Computed values

1. BaSr2NiSi2O8 (P-3m1): r2SCAN meta-GGA (remark: without LO-TO splitting) highest phonon wavenumber at q = 0 (without LO–TO splitting) 1016 cm-1
2. ordered CdS0.25Se0.5Te0.25 (R3m), +1% (10-10) biaxial strain: r2SCAN meta-GGA (remark: without LO-TO splitting) highest phonon wavenumber at q = 0 (without LO–TO splitting) 268 cm-1
3. La3ZnIn2 (P4/mmm), +2.25% biaxial strain in (001), no Poisson relaxation: HSE06 hybrid DFT (remark: without LO-TO splitting) highest phonon wavenumber at q = 0 (without LO–TO splitting) 107 cm-1
4. ScNiRhSi2 (I-4m2): r2SCAN meta-GGA (remark: without LO-TO splitting) highest phonon wavenumber at q = 0 (without LO–TO splitting) 503 cm-1
5. Zn3Pb3Se5Te (P3m1): PET-OMAD-S (machine-learned potential) (remark: without LO-TO splitting) highest phonon wavenumber at q = 0 (without LO–TO splitting) 214 cm-1
6. HgGePAs (I212121): r2SCAN meta-GGA (remark: without LO-TO splitting) highest phonon wavenumber at q = 0 (without LO–TO splitting) 349 cm-1
7. SnTe3 (P4/mmm): r2SCAN meta-GGA (remark: without LO-TO splitting) highest phonon wavenumber at q = 0 (without LO–TO splitting) 143 cm-1
8. InGaAsBi (P-4m2): r2SCAN meta-GGA (remark: without LO-TO splitting) highest phonon wavenumber at q = 0 (without LO–TO splitting) 227 cm-1
9. Ti3GaB (Pm-3m): r2SCAN meta-GGA (remark: without LO-TO splitting) highest phonon wavenumber at q = 0 (without LO–TO splitting) 723 cm-1
10. ordered Rb2NaP0.5As0.5 (P-6m2): r2SCAN meta-GGA (remark: without LO-TO splitting) highest phonon wavenumber at q = 0 (without LO–TO splitting) 164 cm-1
11. calcite-type zinc carbonate, -3% (11-20) biaxial strain: DFT (PBEsol) (remark: without LO-TO splitting) highest phonon wavenumber at q = 0 (without LO–TO splitting) 1425 cm-1; vs experiment: unstrained ZnCO3 (R-3c): highest zone-centre phonon = 1408 cm⁻¹ (powder, Raman)
12. Ti3Rh (Pm-3n): PET-OMAD-S (machine-learned potential) (remark: without LO-TO splitting) highest phonon wavenumber at q = 0 (without LO–TO splitting) 286 cm-1
13. Li3SbS3Te (R3m): DFT-LDA (remark: without LO-TO splitting) highest phonon wavenumber at q = 0 (without LO–TO splitting) 460 cm-1
14. NaAgGa2S4 (I-4): HSE06 hybrid DFT (remark: without LO-TO splitting) highest phonon wavenumber at q = 0 (without LO–TO splitting) 366 cm-1
15. boron nitride (BN) (Fmm2), [001], [010] shear strain component = +5.4%: rVV10 (remark: without LO-TO splitting) highest phonon wavenumber at q = 0 (without LO–TO splitting) 1322 cm-1; vs experiment: unstrained BN (hexagonal, AA' stacking, P63/mmc): highest zone-centre phonon = 1366 cm⁻¹ (Raman spectroscopy)
16. TiNiPtAl (F-43m), under 8 GPa: EAM (force field) (remark: without LO-TO splitting) highest phonon wavenumber at q = 0 (without LO–TO splitting) 269 cm-1